Computed values

- ZnMnO(AsO$_4$) [Pnma]: r2SCAN+U (remark: without LO-TO splitting) ω$_{max}$(Γ) 907 cm-1
- ZnFeF5·2H2O [Imma]: r2SCAN+U (remark: without LO-TO splitting) ω$_{max}$(Γ) 3632 cm-1
- NiGa$_5$ [I4/mcm]: DFT (r2SCAN) (remark: without LO-TO splitting) ω$_{max}$(Γ) 271 cm-1
- B33 HfPt: DFT (r2SCAN) (remark: without LO-TO splitting) ω$_{max}$(Γ) 157 cm-1
- Ba$_6$SrZr(BO$_3$)$_6$ [R-3]: DFT (r2SCAN) (remark: without LO-TO splitting) ω$_{max}$(Γ) 1314 cm-1
- Sc$_2$VTe$_4$ [Cm]: r2SCAN+rVV10 (remark: without LO-TO splitting) ω$_{max}$(Γ) 274 cm-1
- AcBr$_3$ [P6$_3$/m]: r2SCAN+rVV10 (remark: without LO-TO splitting) ω$_{max}$(Γ) 155 cm-1
- Cs$_2$C$_2$O$_4$ [P2$_1$/c]: DFT (r2SCAN) (remark: without LO-TO splitting) ω$_{max}$(Γ) 1594 cm-1
- garnet-type Sr$_3$In$_2$Ge$_3$O$_{12}$: DFT (r2SCAN) (remark: without LO-TO splitting) ω$_{max}$(Γ) 786 cm-1
- natalyite (NaVSi$_2$O$_6$): r2SCAN+U (remark: without LO-TO splitting) ω$_{max}$(Γ) 1045 cm-1; vs experimental value: highest zone-centre phonon 1042 cm⁻¹ (powder, 295 K, Raman scattering)
- Sr$_2$P$_2$O$_7$ [Pnma]: DFT (r2SCAN) (remark: without LO-TO splitting) ω$_{max}$(Γ) 1194 cm-1
- HgC$_4$N$_2$H$_4$Cl$_2$ [C2/m]: r2SCAN+rVV10 (remark: without LO-TO splitting) ω$_{max}$(Γ) 3188 cm-1
- Na$_3$Co(NO$_2$)$_6$ [R-3]: r2SCAN+U (remark: without LO-TO splitting) ω$_{max}$(Γ) 1509 cm-1
- NiSn(SO$_4$)$_2$ [C2/m]: r2SCAN+U (remark: has imaginary modes; without LO-TO splitting) ω$_{max}$(Γ) 1246 cm-1
- Na$_2$CoGeO$_4$ [Pc]: r2SCAN+U (remark: without LO-TO splitting) ω$_{max}$(Γ) 771 cm-1
- TiS [P-6m2]: DFT (r2SCAN) (remark: without LO-TO splitting) ω$_{max}$(Γ) 377 cm-1
- Ni$_4$GeSi$_3$ [P2$_1$/m]: DFT (r2SCAN) (remark: without LO-TO splitting) ω$_{max}$(Γ) 402 cm-1
- SmMnSbO [P4/nmm]: DFT (r2SCAN) (remark: without LO-TO splitting) ω$_{max}$(Γ) 451 cm-1
- K$_2$CdCr$_2$O$_8$·2H$_2$O [P-1]: DFT (r2SCAN) (remark: without LO-TO splitting) ω$_{max}$(Γ) 3343 cm-1
- BaBiO2I [Cmcm]: DFT (r2SCAN) (remark: without LO-TO splitting) ω$_{max}$(Γ) 528 cm-1
- MnRhTiSe4 [Cm]: DFT (r2SCAN) (remark: without LO-TO splitting) ω$_{max}$(Γ) 319 cm-1
- BaSm2ZnO5 [Pnma]: DFT (r2SCAN) (remark: without LO-TO splitting) ω$_{max}$(Γ) 586 cm-1
- SrCa$_3$V$_4$O$_{12}$ [Pm]: r2SCAN+U (remark: without LO-TO splitting) ω$_{max}$(Γ) 782 cm-1
- CaV2O5 [Pmmn]: r2SCAN+U (remark: without LO-TO splitting) ω$_{max}$(Γ) 943 cm-1; vs experimental value: highest zone-centre phonon 956 cm⁻¹ (unpolarized infrared reflectivity)
- LiFeSi$_2$O$_6$ pyroxene [C2/c]: r2SCAN+U (remark: without LO-TO splitting) ω$_{max}$(Γ) 1098 cm-1
- monoclinic BaBiO3 [C2/m]: DFT (r2SCAN) (remark: without LO-TO splitting) ω$_{max}$(Γ) 516 cm-1; vs experimental value: highest zone-centre phonon 570 cm⁻¹ (monoclinic distorted perovskite, Raman scattering)
- Li$_2$PbGeS$_4$ [I-42m]: DFT (r2SCAN) (remark: without LO-TO splitting) ω$_{max}$(Γ) 391 cm-1
- SrVAsO6 [P-31c]: DFT (r2SCAN) (remark: has imaginary modes; without LO-TO splitting) ω$_{max}$(Γ) 736 cm-1
- SrTm$_2$O$_4$ [Pnma]: DFT (r2SCAN) (remark: without LO-TO splitting) ω$_{max}$(Γ) 626 cm-1
- Ba$_2$SeS [I4$_1$/amd]: r2SCAN+rVV10 (remark: without LO-TO splitting) ω$_{max}$(Γ) 190 cm-1
- SrYAgTe$_3$ [Pnma]: r2SCAN+rVV10 (remark: without LO-TO splitting) ω$_{max}$(Γ) 193 cm-1
- K$_7$TaAs$_4$ [Pmn2$_1$]: r2SCAN+rVV10 (remark: without LO-TO splitting) ω$_{max}$(Γ) 244 cm-1